DFT results

HSE06 gives rhombohedral I2 Na5 P1 in R-3m, no. 166 a calculated least direct gap of 0.85 eV.
HSE06 predicts that orthorhombic magnesium fluoride MgF2 in Cmcm, no. 63 has a calculated least direct gap of 8.27 eV. Measurements on MgF2 (P42/mnm) find a band gap of 12.4 eV (reflectance).
HSE06 predicts that Cs4(CN)I3 in Cm has a calculated least direct gap of 5.00 eV.
r2SCAN+rVV10 gives monoclinic bismuth gold hafnium telluride BiAuHfTe4 in C2/m, no. 12 a calculated least direct gap of 0.83 eV.